Calculated properties

We ran PET-OMat-S (machine-learned potential) on γ''-NbNi3 (+1% axial strain in the [001] direction) and found that its strain energy is 0.617 meV/atom and its uniaxial stress σ (positive in tension) is 1.675 GPa.
We ran r2SCAN+D3(BJ) on Ga2SeS [R3m] and found that its volume is 22.9 Å^3/atom.
We ran vdW-DF2 on MoTaO4 [P-421m] and found that its ΔEf is -2.65 eV atom⁻¹.
When VW3 [Immm] is calculated with r2SCAN, the mass per unit volume is 16.44 g/cm³, the average distance from each atom to its closest neighbor is 2.697 angstrom, the cell parameter a is 3.125 angstrom, the cell length b is 4.421 angstrom, the lattice parameter c is 8.813 angstrom and the closest interatomic contact involving tungsten is 2.694 angstrom.
We ran RS-DDH+SOC on tetragonal ordered Cs1.5Rb0.5S [#115] and found that its theoretical min. direct gap is 3.887 eV.
We ran PBEsol on orthorhombic Ag3Cu2 [#69] and found that its density of states within about 0.4 eV of the Fermi energy is 0.274 states/eV per atom.
When cubic perovskite CsHgF3 (under biaxial strain of -3.6% in the (111) plane) is calculated with PBEsol+D3(BJ), the volume is 17.9 Å^3/atom. In experiments on unstrained CsHgF3 (Pm-3m), the volume is 19.09 Å³/atom (diffraction).
We ran HSE06 on tetragonal RhAl5 [#140] and found that its density of states within about 0.4 eV of the Fermi energy is 0.238 states/eV per atom.